formula, space group, experiment, theory, V/N [Å^3/atom]
Ge, No. 63, "Ge (Fd-3m): volume = 22.64 Å³/atom (298 K, diffraction)", Tersoff (force field), 22.6